Calculated properties

| Crystal | Space group | Case | Method | Remark | Result | measured |
|---|---|---|---|---|---|---|
| PbTa₂O₆ (lead metatantalate) | P3̄1m | - | DFT-PBEsol | - | hole mass (harmonic mean over directions) 0.645 m_e; shear modulus (Hill average) 45.27 GPa; Young's modulus (Hill average) 118.6 GPa; elastic constant C11 241.7 GPa; elastic constant C12 126.3 GPa; elastic constant C13 59.43 GPa | - |
| 3C-silicon carbide | F4̄3m | under 3 GPa pressure | GLLB-SC | - | hole mass (harmonic mean over directions) 0.512 m_e | SiC (3C, F-43m) at ambient pressure: hole mass 0.45 m_e |
| ordered Sc₀.₅In₀.₅N | P4/mmm | under 12 GPa pressure | SCAN | doubtful | hole mass (harmonic mean over directions) 0.498 m_e | - |
| SrPb3Te4 | Pm-3m | - | DFT-PBE | - | hole mass (harmonic mean over directions) 0.143 m_e; shear modulus (Hill average) 20.92 GPa; Young's modulus (Hill average) 52.84 GPa; highest zone-centre vibration of the computed cell 132.5 cm⁻¹; Poisson's ratio (Hill average) 0.263; longitudinal speed of sound in a polycrystal 3.040 km/s | - |
| cubic BaF2 | Fm-3m | at 2.5 GPa | PBEsol+D3(BJ) | doubtful | hole mass (harmonic mean over directions) 3.132 m_e | - |
| Ag₂PbS₂ | P3̄m1 | - | vdW-DF-C09 | - | hole mass (harmonic mean over directions) 1.036 m_e; shear modulus (Hill average) 20.64 GPa; Young's modulus (Hill average) 56.56 GPa; elastic constant C11 99.80 GPa; elastic constant C12 63.71 GPa | - |
| ordered Cd₀.₅Zn₀.₅Te | P4̄m2 | - | DFT-PBE | - | hole mass (harmonic mean over directions) 0.150 m_e | - |
| CdBeSSe | P3m1 | - | rSCAN | - | hole mass (harmonic mean over directions) 0.511 m_e | - |
| antifluorite disodium oxide | - | -1% [001] uniaxial strain | optB88-vdW | doubtful | hole mass (harmonic mean over directions) 1.401 m_e | - |
| rutile-type silicon dioxide | - | under 2 GPa pressure | DFT-PBEsol | - | hole mass (harmonic mean over directions) 1.216 m_e; shear modulus (Hill average) 212.7 GPa; Young's modulus (Hill average) 516.9 GPa; elastic constant C11 432.0 GPa; elastic constant C12 211.0 GPa | SiO2 (P42/mnm) at ambient pressure: shear modulus 220.3 GPa (single crystal, Hill average of measured single-crystal constants); SiO2 (stishovite (rutile structure), P42/mnm) at ambient pressure: C11 453 GPa (298 K); SiO2 (stishovite, P42/mnm) at ambient pressure: Young's modulus 536.2 GPa, C12 207 GPa (Brillouin scattering) |
| CdCl2-type cadmium(II) bromide | - | +1.5% [112̄0] uniaxial strain | PBE+D3(BJ) | doubtful | hole mass (harmonic mean over directions) 1.238 m_e | - |
| antifluorite Li2Te | Fm-3m | +1.2% uniaxial strain along [111] | DFT-PBEsol | - | hole mass (harmonic mean over directions) 0.452 m_e; shear modulus (Hill average) 18.63 GPa; Young's modulus (Hill average) 45.26 GPa; energy relative to the unstrained cell 0.509 meV/atom; uniaxial stress, positive in tension 0.610 GPa | - |
| cesium silver antimony chloride double perovskite | - | - | PBEsol+D3 | - | hole mass (harmonic mean over directions) 0.394 m_e | - |
| MgZnSe2 | P3m1 | +2% biaxial strain in the (0001) plane, other dimensions held | MS2 | - | hole mass (harmonic mean over directions) 0.391 m_e | - |
| rock-salt CaS | Fm-3m | -1.5% biaxial strain in the (001) plane | GLLB-SC | - | hole mass (harmonic mean over directions) 0.580 m_e | - |
| Al₃PAs₂ | P3m1 | -2% isotropic strain within the (101̄0) plane | DFT (LDA) | - | hole mass (harmonic mean over directions) 0.278 m_e | - |
| cubic perovskite cesium cadmium fluoride | Pm3̄m | +1% isotropic strain within the (001) plane | DFT (LDA) | doubtful | hole mass (harmonic mean over directions) 0.956 m_e | - |
| AlIn₂N₃ | P3m1 | with the lattice vectors of Ga₂AlN₃ | rSCAN | - | hole mass (harmonic mean over directions) 0.437 m_e | - |
| α-rhombohedral boron | - | -3% (0001) biaxial strain, out-of-plane dimension fixed | vdW-DF2 | - | hole mass (harmonic mean over directions) 0.268 m_e | unstrained B (β-rhombohedral, R-3m): hole mass 1.8 m_e |
| GaAl2P2As | P3m1 | +1% biaxial strain in the (0001) plane | DFT (LDA) | - | hole mass (harmonic mean over directions) 0.255 m_e; energy relative to the unstrained cell 2.367 meV/atom; mean in-plane stress, positive in tension 1.820 GPa | - |
| B3 zinc(II) oxide | - | - | WC | - | hole mass (harmonic mean over directions) 0.338 m_e | ZnO (P63mc): hole mass 0.59 m_e (overall value) |
| BeCdZnTe3 | P3m1 | - | DFT-PBEsol | - | hole mass (harmonic mean over directions) 0.251 m_e; shear modulus (Hill average) 21.82 GPa; Young's modulus (Hill average) 56.94 GPa; elastic constant C11 77.90 GPa; elastic constant C12 31.48 GPa | - |
| anatase TiO2 | I41/amd | +1% biaxial strain in the (001) plane | DFT-r2SCAN | - | hole mass (harmonic mean over directions) 1.437 m_e; energy relative to the unstrained cell 2.262 meV/atom; mean in-plane stress, positive in tension 3.045 GPa | unstrained TiO2 (anatase, I41/amd): hole mass 0.8 m_e (298 K) |
| cubic boron arsenide | F4̄3m | - | DFT-PBEsol | - | hole mass (harmonic mean over directions) 0.232 m_e; shear modulus (Hill average) 129.1 GPa; Young's modulus (Hill average) 295.8 GPa; elastic constant C11 276.8 GPa; elastic constant C12 70.62 GPa | shear modulus 128 GPa (cubic), Young's modulus 388 GPa (cubic, single crystal), C11 285 GPa (zinc blende, single crystal, surface acoustic waves and picosecond ultrasonics), C12 79.5 GPa (cubic, single crystal, 298 K) |